Simulation summary

Formula, Symmetry, Functional, Atomic volume [A^3/atom], measured
CdGa4As4S, R3m, r2SCAN, 23, -
ThCo2Ni3, Cmmm, r2SCAN, 14, -
TlMgAsO4·6H2O, Pmn21, r2SCAN+rVV10, 10, -
marcasite-type RuAs2, Pnnm, HSE06, 17, volume = 16.61 Å³/atom (diffraction)
Sc8As4S3, C2/m, r2SCAN, 20, -
Y2Th, R-3m, r2SCAN, 32, -
orthorhombic calcium titanium trioxide, Pnma, r2SCAN, 11, "volume = 11.18 Å³/atom (298 K, diffraction)"
Sr2FeN2, P-1, r2SCAN, 18, -
chalcopyrite ZnSnP2, I-42d, r2SCAN, 23, -
SrZn2Sn2, P21/m, r2SCAN, 24, -
Mg6Ir, Cmcm, r2SCAN, 20, -
MgZn4Se5, Cmc21, r2SCAN, 23, -
Rh7Pd6, R-3m, r2SCAN, 15, -
LaTh4N5, I4/m, optB86b-vdW, 17, -
KNaTeO3, P-3, HSE06, 18, -
InGa2AlO6, Pna21, PBEsol, 11, -
Mg2CdO3, Cmc21, HSE06, 13, -
Ag2Al2Te3Se, C2, HSEsol, 28, -
L21 AgAuZn2, -, r2SCAN, 16, volume = 15.60 Å³/atom (diffraction)
LuWO4, P2/c, r2SCANh, 12, -
PdAg7, Fm-3m, r2SCAN, 17, -
SrBe2N2, I4/mcm, r2SCAN, 12, volume = 11.93 Å³/atom (diffraction)
ZnHPO4·H2O, P-1, r2SCAN+rVV10, 9, -
PbSbO2Cl, Cmcm, r2SCAN+rVV10, 19, volume = 18.69 Å³/atom (diffraction)
Ga2VO4, Imma, r2SCANh, 10, -
Mg2HgTe3, Cc, r2SCAN, 34, -
InGa3Se4, P63mc, r2SCAN, 27, -
Ti6Ga2C, P-3m1, r2SCAN, 15, -
Cu5Ge, R32, r2SCAN, 12, -
V2Ru3Si, P-3m1, r2SCAN, 13, -
orthorhombic perovskite scandium orthoaluminate, -, r2SCAN+rVV10, 9, "volume = 9.30 Å³/atom (293 K, diffraction)"
Nb5Te4, I4/m, r2SCAN, 22, volume = 21.63 Å³/atom (diffraction)